Calculated properties

formula; space group; case; theory; remark; V/N [Å³ per atom]; experiment
orthorhombic BaSrHf2O6; Pmm2, orthorhombic; -; MACE-MPA-0 (machine-learned potential); -; 15; -
trigonal CaGaGeH; P3m1, trigonal; ε_biax = -1% in the (0001) plane; PET-OMAD-S (machine-learned potential); -; 17; unstrained CaGaGeH (P3m1): volume 17.90 Å³/atom (diffraction)
monoclinic CuAlW2O8; C2/c, monoclinic; -; PET-OMat-S (machine-learned potential); -; 11; -
orthorhombic MnSiO4; Cmmm, orthorhombic; -; GGA-PBE; not the ground state; 9; -
rhombohedral LiCrMn3O8; R3m, rhombohedral; -; PBE+U; -; 11; -
CsCl-type MgY; -; -; r²SCAN; -; 28; volume 27.20 Å³/atom (diffraction)
Tc2Al; I4/mmm; -1.5% uniaxial strain along [001]; r²SCAN; -; 14; -
Hf2SnSe6; Immm; at 2 GPa; GGA-PBE; -; 24; -